Task: estimate the PBEsol result for Co₃CuAl₄ [P4/mmm].
Answer: density of states within about 0.2 eV of the Fermi energy 0.392 states/eV per atom

Task: estimate the vdW-DF-cx result for Ba₂CoAuN [P4/mmm] (+0.5% biaxial strain in the (001) plane).
Answer: density of states within about 0.2 eV of the Fermi energy 0.482 states/eV per atom

Task: estimate the BEEF-vdW result for AlGa₂ [I4/mmm] (on the lattice of InGa2).
Answer: density of states within about 0.2 eV of the Fermi energy 0.467 states/eV per atom

Task: estimate the LDA result for Hf₂TaTe₆ [C2/m].
Answer: density of states within about 0.2 eV of the Fermi energy 0.460 states/eV per atom

Q: What does PBEsol give for BaCaBi [P4/nmm]?
A: The density of states within about 0.2 eV of the Fermi energy is 1.747 states/eV per atom, the Voigt–Reuss–Hill shear modulus is 9.38 GPa, the VRH Young's modulus is 25.20 GPa, the elastic stiffness constant C11 is 42.43 GPa, the elastic stiffness constant C12 is 18.91 GPa and the elastic stiffness constant C13 is 17.16 GPa.

Task: estimate the r2SCAN+SOC result for Co₂B [P6₃/mmc] (on the lattice of Pt2B).
Answer: density of states within about 0.2 eV of the Fermi energy 0.729 states/eV per atom, largest single-site spin moment (m_max) 1.556 μB and maximum absolute m_orb over all atomic sites 0.091 μB
Measurements on unstrained Co2B (tetragonal CuAl2-type, I4/mcm) find an ordered moment of 0.8 μB (for Co).

Task: estimate the HISS result for Rh (+2% biaxial strain in the (110) plane).
Answer: density of states within about 0.2 eV of the Fermi energy 0.753 states/eV per atom, Fermi velocity averaged over the Fermi surface 8.688 10⁵ m/s, strain energy per atom 19.28 meV per atom and mean biaxial stress (tension positive) 11.40 GPa

Task: estimate the PBEsol result for MnB4 [Pnnm].
Answer: density of states within about 0.2 eV of the Fermi energy 0.186 states/eV per atom, degree of spin polarisation around EF -17.57 % and largest single-site spin moment (m_max) 0.550 μB

Task: estimate the HSE06 result for Pt [R3̄m].
Answer: density of states within about 0.2 eV of the Fermi energy 1.126 states/eV per atom and Fermi velocity averaged over the Fermi surface 5.728 10⁵ m/s

Q: What does vdW-DF-C09 give for MoPt3Cu2 [P4/mmm] (-1% biaxial strain in the (001) plane) (remark: doubtful)?
A: The density of states within about 0.2 eV of the Fermi energy is 0.587 states/eV per atom.

Task: estimate the LDA result for LaBi₂ [Cmcm].
Answer: density of states within about 0.2 eV of the Fermi energy 0.537 states/eV per atom

Q: What does PBEsol give for AgPt₇ [R3̄m]?
A: The density of states within about 0.2 eV of the Fermi energy is 1.548 states/eV per atom.

Q: What does LDA give for β1-Cu₃Al [Fm3̄m] (+1% uniaxial strain along [111])?
A: The density of states within about 0.2 eV of the Fermi energy is 0.259 states/eV per atom, the Fermi velocity averaged over the Fermi surface is 11.97 10⁵ m/s, the strain energy per atom is 0.968 meV per atom and the tension-positive uniaxial stress is 2.870 GPa.

Q: What does LDA (VWN) give for W₃TiC₂Ge₂ [P3m1]?
A: The density of states within about 0.2 eV of the Fermi energy is 0.378 states/eV per atom.

Task: estimate the MS-B86bl result for NbN [Fm-3m] (remark: doubtful).
Answer: density of states within about 0.2 eV of the Fermi energy 0.426 states/eV per atom

Q: What does MS2 give for γ-MoC?
A: The density of states within about 0.2 eV of the Fermi energy is 0.201 states/eV per atom and the Fermi velocity averaged over the Fermi surface is 5.621 10⁵ m/s.

Q: What does WC give for SrAg₄Zn [P6̄m2] (+2% biaxial strain in the (0001) plane) (remark: doubtful)?
A: The density of states within about 0.2 eV of the Fermi energy is 0.438 states/eV per atom.

Task: estimate the MVS result for W₂S₃ [P2₁/m] (+1% biaxial strain in the (001) plane, other dimensions held).
Answer: density of states within about 0.2 eV of the Fermi energy 0.236 states/eV per atom

Task: estimate the LAK result for Ir2Al3 [P63/mmc] (at 6 GPa).
Answer: density of states within about 0.2 eV of the Fermi energy 0.318 states/eV per atom

Task: estimate the LDA result for Pd₆AuIn₂ [C2/m].
Answer: density of states within about 0.2 eV of the Fermi energy 0.420 states/eV per atom

Q: What does LDA give for YNi2B2C [I4/mmm] (+4.5% shear strain between [001] and [100])?
A: The density of states within about 0.2 eV of the Fermi energy is 0.492 states/eV per atom, the strain energy per atom is 4.337 meV per atom and the stress in shear is 3.012 GPa.

Task: estimate the LDA result for RuCoAg₂Al₆ [P3m1].
Answer: density of states within about 0.2 eV of the Fermi energy 0.348 states/eV per atom

Task: estimate the r2SCAN result for RbCuCrTe₂ [I4̄m2].
Answer: density of states within about 0.2 eV of the Fermi energy 0.397 states/eV per atom and degree of spin polarisation around EF 100 %

Q: What does optB88-vdW give for Zr₃Ge [Pm3̄n] (on the lattice of Nb3Ge)?
A: The density of states within about 0.2 eV of the Fermi energy is 1.203 states/eV per atom.